Calculations on a neutral O interstitial in Y3Sc2In2N7 in Imm2 (28-atom cell) with SCAN yield a computed width of the largest electronic gap close to EF of 1.652 eV and a computed electronic gap between occupied and empty levels of 1.652 eV. Calculations on a tetragonal Zr₅AlPb₂(101) slab in I4/mcm, tetragonal (7.4 Å thick) with HSEsol (remark: doubtful: it includes the strain energy of another functional's geometry) yield a surface energy per unit area of 1.75 J/m2. In the lab, V3Rh (Pm-3n) shows a volume of 13.54 Å³/atom (diffraction). With r2SCAN, we obtain for cubic V₃Rh in Pm3̄n, cubic a volume per atom of 13.4 Å3/atom. Calculations on a tetragonal Ti₂MoFe(110) slab in P4/mmm, tetragonal (8.5 Å thick) with HISS yield an electron work function of 4.47 eV. With r2SCAN, we obtain for Sn replacing Bi in tetragonal In₂PBi in I4̄2d, tetragonal (substitution level 1/8) an energy of substitution of 0.71 eV. With v2-sregTM, we obtain for a cubic HfZrMoZn(110) slab in F4̄3m, cubic (7.0 Å thick) an electron work function of 4.38 eV. Calculations on Ta substituting for Zr (6-fold site) in Sc2Zr3C4 in C2/m (1 in 9) with vdW-DF3-opt2 (remark: doubtful: it includes the strain energy of another functional's geometry) yield an energy of substitution of -0.12 eV. With LDA, we obtain for Zn replacing In in cubic La₆In₂CO in Fm3̄m, cubic (substitution level 1/8) a mean density of states in a window of roughly ±0.4 eV centred on EF of 0.603 states/eV per atom. Calculations on a tetragonal MoIr₅Al₄(101) slab in P4/mmm, tetragonal (8.6 Å thick) with PET-MAD-S 1.6 (machine-learned potential) yield a surface energy per unit area of 2.92 J/m2. With LDA, we obtain for Ca replacing Ba in cubic Ba₂ZnSn in Fm3̄m, cubic (substitution level 1/16) a computed electronic gap between occupied and empty levels of 0.000 eV. Calculations on Y substituting for Hf in HfCrPt6 in P4/mmm (1 in 4) with AM05+SOC yield a mean density of states in a window of roughly ±0.4 eV centred on EF of 0.877 states/eV per atom, a total magnetization of the cell of 10.91 Bohr magnetons, a maximum site-projected spin moment of 2.891 Bohr magnetons and a maximum absolute m_orb over all atomic sites of 0.145 Bohr magnetons. With r2SCAN, we obtain for orthorhombic NbW₆Mo₅ in Immm, orthorhombic a mean density of states in a window of roughly ±0.4 eV centred on EF of 0.451 states/eV per atom. Calculations on a (100) film of Sc₂Au₂Zn₃ (~9 Å thick, indexed on the ordered crystal's axes, outermost Au replaced by Pt) with r2SCAN yield an electron work function of 3.57 eV. With PBEsol, we obtain for tetragonal TiIrCoAl in P4mm, tetragonal a mean density of states in a window of roughly ±0.4 eV centred on EF of 0.774 states/eV per atom. With HSE06, we obtain for a neutral Li interstitial in Cs2ZrBr5I in I4mm (36-atom cell, from the pure elements) (remark: doubtful: it includes the strain energy of another functional's geometry) an energy of formation of -0.40 eV. With PBEsol, we obtain for AgCu3 in Imma a minimum optical phonon frequency ω_min at the Γ point (imaginary modes negative) of 97.72 cm^-1. Calculations on Ge5S2SeTe2 in P1 with r2SCAN yield a computed electronic gap between occupied and empty levels of 0.000 eV. With HSEsol, we obtain for the (110) surface of ZrTiO4 in I41md (9.4 Å film) an IP of 8.53 eV. With PBEsol, we obtain for Fe replacing Ir in rhombohedral IrPtTe₆ in R3̄, rhombohedral (substitution level 1/4) a mean density of states in a window of roughly ±0.4 eV centred on EF of 0.428 states/eV per atom. Calculations on a (10-10) film of Zr3Mn3Ge2Si (about 11 Å thick (on the ordered crystal's own axes), with Pb for the outermost Ge) with HSE06 yield a mean density of states in a window of roughly ±0.2 eV centred on EF of 0.373 states/eV per atom, a near-EF spin polarization of -15.37 % and a maximum site-projected spin moment of 3.693 Bohr magnetons. Calculations on the (101) surface of Tl2MnCl2Br4 in I4/mmm (22.8 Å film) with PBEsol+DMFT yield a highest long-lived on-site d-electron moment in the paramagnetic (PM) phase of 3.334 Bohr magnetons and a highest instantaneous on-site magnetic moment of the d electrons of 3.541 Bohr magnetons. With HSE06, we obtain for Br replacing B (6-fold site) in hexagonal Ru₂B₃ in P6₃/mmc, hexagonal (substitution level 1/24) a mean density of states in a window of roughly ±0.4 eV centred on EF of 0.210 states/eV per atom. Calculations on VZn5Pt3 in Imm2 with r2SCAN yield an E_form of -0.44 eV per atom. With HISS, we obtain for a cubic MgScRhPd(110) slab in F4̄3m, cubic (11.2 Å thick) an electron work function of 4.04 eV.